First-principles data

Compound  Space group  System  Theory  Result  measured
HfSiSm  I4/mmm  -  DFT-PBE  electronic density of states near the Fermi level (within about 0.2 eV) 3.083 states/eV per atom; spin polarisation in the vicinity of the Fermi level 76.33 %; largest on-site spin moment 5.691 μ_B  -
8H-zinc sulfide  -  2 GPa  DFT (LDA)  electron effective mass 0.18 m_e  ZnS (phase not stated) at ambient pressure: electron mass = 0.28 m_e (at Γ)
ReSSe  -  atomically thin sheet  revPBE  electronic density of states near the Fermi level (within about 0.2 eV) 0.544 states/eV per atom  -
Ca3P4Zn4  Immm  -  DFT-PBEsol  electronic density of states near the Fermi level (within about 0.4 eV) 0.172 states/eV per atom  -
Ge13Si3  Cm  uniaxial [010] strain of -1%  PET-OMAD-S (machine-learned potential)  volume 22 Å³/atom  -
anatase hafnium oxide  -  -  DFT-PBEsol  E_f -3.6 eV/atom  HfO2 (phase not stated): formation enthalpy = -1147.7 kJ/mol
As4MgSn5  P-42m  -  DFT-PBE  E_f 0.1 eV/atom  -
O5RuW  I4mm  -  LAK  computed E_gap 0.0 eV  -
Al2RuTiW  I4mm  uniaxial [100] strain of -1%  DFT-PBEsol  volume 15 Å³/atom  -
B3Fe4  C2/c  -  DFT-PBEsol  density 7.359 g cm⁻³; nearest-neighbor distance averaged over all atoms 1.946 Å; lattice parameter a 6.348 Å; unit-cell edge length b 4.920 Å; cell parameter along the c axis 7.531 Å; lattice angle β of the conventional cell 101.0 °  -
Cu3Ru2  R-3m  -1.5% biaxial strain parallel to (0001)  CHGNet 0.3.0 (machine-learned potential)  strain energy per atom 5.463 meV atom⁻¹; ⟨σ_∥⟩ (tension positive) -5.224 GPa  -
K4P2Zn  R-3m  -  DFT-PBE  lattice parameter a 5.675 Å; cell parameter along the c axis 26.32 Å; density 1.925 g cm⁻³; nearest-neighbor distance averaged over all atoms 2.852 Å  a = 5.664 Å (single crystal, single-crystal X-ray diffraction)
2H-silicon carbide  P63mc  -  DFT-PBE  computed E_gap 2.3 eV  band gap = 3.33 eV (2H, indirect, exciton gap)
AlGa2O6Sc  R3  +2.4% strain along [0001], no Poisson relaxation  GLLB-SC  electron effective mass 0.42 m_e  -
Co6MoTa  P4/mmm  -  MACE-MPA-0 (machine-learned potential)  modulus of rigidity (Hill average) 121.6 GPa; VRH Young's modulus 309.8 GPa; C11 352.8 GPa; C12 173.8 GPa; C13 165.2 GPa; C33 342.1 GPa  -
Na2TaNbO6  P4/mmm  -2% biaxial strain in the (001) plane  DFT-PBE  out-of-plane strain normal to (001) 0.707 %  -
Ti2MoCN2  P-3m1  +0.8% uniaxial strain along [1-100]  DFT-PBEsol  volume 10 Å³/atom  -
AlGaIn2Se6  R3  -  SevenNet-l3i5 (machine-learned potential)  volume 24 Å³/atom  -
LaLuO8Ta2  C2  -  DFT-PBE  computed E_gap 4.0 eV  -
Al2FeLa3O9  P4/mmm  -1% biaxial strain parallel to (001)  DFT-PBEsol  out-of-plane strain normal to (001) 0.731 %  -
rutile iridium oxide  -  uniaxial [110] strain of -3%  PET-OMat-S (machine-learned potential)  volume 11 Å³/atom  unstrained IrO2 (P42/mnm): volume = 10.68 Å³/atom (diffraction)
AlGa3P4  Pmm2  -  GFN1-xTB (tight binding)  volume 22 Å³/atom  -
Al3B3N4P2  Amm2  -  PBE+D3(BJ)  volume 12 Å³/atom  -
AlN4Sc3  I4/mmm  -0.5% biaxial strain parallel to (001)  DFT-PBEsol  volume 11 Å³/atom  -
Al3P2As  P3m1  -1% uniaxial strain along [0001]  DFT-PBEsol  average strain perpendicular to the loading direction 0.221 %  -
Cu3Au-type Ni3Pt  -  8 GPa  DFT-PBE  lattice parameter a 3.612 Å; density 13.08 g cm⁻³; nearest-neighbor distance averaged over all atoms 2.554 Å; distance from nickel to the closest atom in its first coordination shell 2.554 Å; maximum first-shell bond length around nickel 2.554 Å; ΔV/V -3.462 %  Ni3Pt (L1_2, Pm-3m) at ambient pressure: a = 3.65 Å
TaSi3C2Ge2  P3m1  at 12 GPa  DFT-PBEsol  electronic density of states near the Fermi level (within about 0.2 eV) 0.382 states/eV per atom  -
AlIn2N4Sc  Cm  uniaxial [100] strain of +2%  GW (G0W0@PBEsol)  computed E_gap 2.0 eV  -
ScSe2Tl  R-3m  -  DFT (r2SCAN)  density 6.449 g cm⁻³; nearest-neighbor distance averaged over all atoms 2.872 Å; lattice parameter a 3.963 Å; cell parameter along the c axis 23.13 Å; ⟨d⟩ from the Sc site to its 6 NNs 2.735 Å  a = 3.937, c = 23.194 Å (powder)
NaLi2F3  P21/m  -  DFT-PBEsol  E_f -2.8 eV/atom  -
Zn2SSe  R3m  at 1 GPa  DFT-PBEsol  volume 20 Å³/atom  -
GeSiO4  Cmmm  -  PBEsol+U  hole effective mass (harmonic mean over directions) 1.263 m_e  -